DFT results

Crystal	Symmetry	Case	Functional	Result	measured
MgNiO(SO4)	C2/c	-	r²SCAN+U	maximum magnetic moment on an individual atom 1.70 Bohr magnetons; saturation magnetization 0.00 T; E(lowest non-FM order) − E(FM) -2.3 meV per magnetic atom	-
Yb4Sb2O	I4/mmm	-	r2SCAN	heat of formation -1.80 eV atom⁻¹	-
Gd8O5N4H2	R-3m	-	r2SCAN	V/N 14.5 A^3/atom	-
Ra2ScNbO6	Pma2	-	HSE06	calculated bandgap energy 3.63 eV	-
Pt2RhSi	P4/mmm	without spin polarization	r2SCAN	heat of formation -0.40 eV atom⁻¹	-
GdAlO3	R-3c	-	r2SCAN	magnetic moment per atom 0.00 μ_B/atom	-
Ac2CuFeO6	R-3	-	r²SCAN+U	D_calc 9.03 g/cm^3; E_hull (compound itself excluded from the hull) -8 meV per atom	-
SrRh2Ge2	I4/mmm	-	r2SCAN	bulk modulus B 90 GPa	-
K2NaFeF6	Fm-3m	-	PBE	heat of formation -2.62 eV atom⁻¹	-
K2Cr2S5	Fdd2	-	PBE	heat of formation -0.74 eV atom⁻¹	-
TiNi3Au2	R3m	-	r2SCAN	V/N 13.7 A^3/atom	-
CuB6S3	F4_132	-	r²SCANh	V/N 13.1 A^3/atom	-
GeSeS	Pm	-	HSE06	calculated bandgap energy 1.30 eV	-
CsRuO3	P6_3/mmc	-	r2SCAN	D_calc 5.18 g/cm^3; E_hull (compound itself excluded from the hull) 10 meV per atom; E_coh per atom 4.50 eV atom⁻¹	-
9R-BaMnO3	-	-	r²SCAN+U	D_calc 6.15 g/cm^3	BaMnO3 (β, hexagonal, P63/mmc): density 6.11 g/cm³ (X-ray density)
P4TeS4	P21	-	r²SCAN+D4	magnetic moment per atom 0.00 μ_B/atom	-
Be4AlC2N	P-3m1	-	r2SCAN	D_calc 2.76 g/cm^3; E_hull (compound itself excluded from the hull) 359 meV per atom; E_coh per atom 5.12 eV atom⁻¹	-
Cs2AgBiBr6	Fm-3m	-	HSE06	calculated minimum direct band gap 3.19 eV	Cs2AgBiBr6 (Fm-3m): smallest direct gap 2.5 eV (film, optical absorption)
KSn2Cl5	I4/mcm	-	HSE06	calculated bandgap energy 3.74 eV	-
CoF3	Pnma	-	r²SCAN+U	maximum magnetic moment on an individual atom 3.10 Bohr magnetons; saturation magnetization 0.00 T; E(lowest non-FM order) − E(FM) -138 meV per magnetic atom	CoF3 (R-3c): ordered moment 4.4 μB (for Co, 4.2 K)
Al7CrO10(OH)4	P1	pH: 13	a Pourbaix diagram (r²SCAN+U, with tabulated energies of ions and oxides)	ΔG_pbx (pH 13, 0.6 V) 0.07 eV atom⁻¹; atomic fraction lost to dissolution or gas evolution at pH 13 and 0.6 V (excluding O and H) 88 %; volume of oxygen-bearing solid decomposition products relative to the original volume at 0.6 V and pH 13 0.1	-
Co2BeSi	Fm-3m	-	r2SCAN	maximum magnetic moment on an individual atom 0.39 Bohr magnetons; saturation magnetization 0.00 T; absolute DOS spin polarization at EF 0.0 %; E(lowest non-FM order) − E(FM) -9.9 meV per magnetic atom	-
BiFeO3	R3m	-	r²SCAN+U	D_calc 7.99 g/cm^3	BiFeO3 (phase not stated): density 8.38 g/cm³ (ceramic, X-ray density, nominal composition, minor impurity phases present, X-ray diffraction)
Cr2GeO5	P-1	transition: Néel	r²SCAN fit to orders	T_N^MF (total-energy mapping) 226 K; Curie-Weiss temperature from energy mapping -185 K; magnon bandwidth from energy mapping 41 meV; spin-wave velocity (total-energy mapping) 7.0 km/s	-
TlAuS2	Cmcm	-	HSE06	calculated bandgap energy 0.76 eV	-
NaLiFeO3	C2/c	-	r²SCAN+U	V/N 9.7 A^3/atom	-
Ca4OCl6	P6_3mc	-	r²SCAN+rVV10	heat of formation -2.93 eV atom⁻¹	-
Ra3CoO5	R3c	-	r²SCAN+U	maximum magnetic moment on an individual atom 2.95 Bohr magnetons; saturation magnetization 0.00 T; E(lowest non-FM order) − E(FM) -1 meV per magnetic atom	-
YPtAl	P-62m	-	the RPA on formation and cohesion (on PBEsol's orbitals)	random-phase-approximation (RPA) formation energy -1.17 eV atom⁻¹	-
CsAu2As	I4_1/amd	-	r2SCAN	V/N 39.6 A^3/atom	-
KBrF4	I4/mcm	-	r²SCAN+rVV10	D_calc 3.18 g/cm^3; E_hull (compound itself excluded from the hull) -74 meV per atom; E_coh per atom 2.77 eV atom⁻¹	-
Rb2TaO3F	I4mm	-	HSEsol	heat of formation -2.77 eV atom⁻¹	-